Cs2AgBiBr6 (Fm-3m): theory against experiment

Highest zone-center phonon (calculated without LO-TO splitting)
- calculated, DFT (PBEsol): 175 cm⁻¹
- calculated, hybrid DFT (HSE06): 171 cm⁻¹
- calculated, r2SCANh: 177 cm⁻¹
- calculated, PBE0: 173 cm⁻¹
- calculated, HSEsol: 181 cm⁻¹
- calculated, RPBE: 146 cm⁻¹
- calculated, r2SCAN+D4: 178 cm⁻¹
- calculated, B3LYP: 162 cm⁻¹
- calculated, PBE+D3: 173 cm⁻¹
- calculated, DFT (r2SCAN): 174.4 cm⁻¹
- calculated, PET-MAD, harmonic, on a structure that the potential relaxed and DFT didn't: 174 cm⁻¹
- calculated, DFT (PBE): 160 cm⁻¹
- calculated, PET-OMAD, harmonic, on a structure that the potential relaxed and DFT didn't: 174 cm⁻¹
- calculated, DFT-LDA: 188 cm⁻¹
- lab: 177.3 cm⁻¹ (single crystal, multi-wavelength Raman spectroscopy)
- lab: 177 cm⁻¹ (by Raman spectroscopy, on a single crystal)
- lab: 175 cm⁻¹ (single crystal, Raman spectroscopy at 532 nm)

Lattice constant a
- calculated, RPBE: 11.8 Å
- calculated, BLYP: 11.77 Å
- calculated, PBE+D3: 11.3 Å
- calculated, PBE0: 11.41 Å
- calculated, DFT (r2SCAN): 11.34 Å
- calculated, DFT (PBE): 11.47 Å
- calculated, DFT (PBEsol): 11.19 Å
- calculated, vdW-DF3-opt2: 11.25 Å
- calculated, r2SCAN0: 11.33 Å
- calculated, revTPSS: 11.35 Å
- calculated, DFT-LDA: 11 Å
- calculated, HSE06+D3: 11.2 Å
- calculated, LAK: 11.47 Å
- calculated, hybrid DFT (HSE06): 11.41 Å
- lab: 11.271 Å (double perovskite)

Band gap
- calculated, HSE03: 2.05 eV
- calculated, DFT (PBE): 1.30 eV
- calculated, G₀W₀@r2SCAN, by G0W0, as the ionisation rates use it: 2.63 eV
- calculated, BLYP: 1.43 eV
- calculated, DD-RSH-CAM with spin-orbit coupling: 2.71 eV
- calculated, hybrid DFT (HSE06): 2.08 eV
- calculated, HLE17, on the r2SCAN+rVV10 structure: 2.14 eV
- calculated, DFT-LDA: 1.01 eV
- calculated, G₀W₀@r2SCAN, plus r2SCAN's shift by spin-orbit coupling, on the r2SCAN+rVV10 structure: 2.34 eV
- calculated, HLE17: 2.37 eV
- calculated, AM05: 1.19 eV
- calculated, r2SCAN, corrected for spin-orbit coupling: 1.39 eV
- calculated, rVV10: 1.19 eV
- calculated, DFT (r2SCAN): 1.65 eV
- lab: 1.95 eV (double perovskite)
- lab: 2.19 eV (double perovskite, earlier high-pressure experiment)
- lab: 2.1 eV (double perovskite, indirect, approximate)

Bulk modulus
- calculated, DFT (r2SCAN): 24.7 GPa
- calculated, LAK: 24.8 GPa
- calculated, vdW-DF2: 20.9 GPa
- calculated, rVV10: 26.2 GPa
- calculated, BLYP: 16.4 GPa
- calculated, hybrid DFT (HSE06): 21.2 GPa
- calculated, PBE0: 21.4 GPa
- calculated, vdW-DF-cx: 25.6 GPa
- calculated, SCAN: 25.9 GPa
- calculated, DFT-LDA: 33 GPa
- calculated, DFT (PBE): 20.5 GPa
- calculated, r2SCAN+D4: 25.9 GPa
- calculated, optB86b-vdW: 26.3 GPa
- calculated, DFT (PBEsol): 26.87 GPa
- lab: 27.3 GPa

C11
- calculated, optB86b-vdW: 45.9 GPa
- calculated, PET-OMat-S (machine-learned potential): 27.62 GPa
- calculated, DFT-LDA: 59.1 GPa
- calculated, DFT (r2SCAN): 41.4 GPa
- calculated, vdW-DF-cx: 45.4 GPa
- calculated, DFT (PBE): 31.5 GPa
- calculated, B3LYP: 26.1 GPa
- calculated, revPBE: 18.8 GPa
- calculated, rVV10: 46.3 GPa
- calculated, hybrid DFT (HSE06): 33.5 GPa
- calculated, PBE0: 33.9 GPa
- calculated, vdW-DF3-opt2: 47.2 GPa
- calculated, DFT (PBEsol): 46.04 GPa
- calculated, HSEsol: 44.5 GPa
- lab: 40.2 GPa (single crystal, 293 K, Brillouin light scattering)
- lab: 44.52 GPa (single crystal, inelastic X-ray scattering)

C12
- calculated, DFT (PBE): 15 GPa
- calculated, PET-OMAD-S (machine-learned potential): 16.34 GPa
- calculated, DFT (PBEsol): 17.28 GPa
- calculated, HSEsol: 16.8 GPa
- calculated, PET-OMat-S (machine-learned potential): 17.22 GPa
- calculated, AM05: 16.2 GPa
- calculated, PBE0: 15.1 GPa
- calculated, vdW-DF2: 13.7 GPa
- calculated, RPBE: 13.2 GPa
- calculated, DFT (r2SCAN): 16.5 GPa
- calculated, HSE06+D3: 16.2 GPa
- calculated, optB88-vdW: 14.86 GPa
- calculated, vdW-DF-cx: 15.7 GPa
- calculated, hybrid DFT (HSE06): 15.1 GPa
- lab: 19.4 GPa (single crystal, 293 K, Brillouin light scattering)
- lab: 17.63 GPa (single crystal, inelastic X-ray scattering)
- lab: 17.6 GPa (by inelastic x-ray scattering, on a single crystal)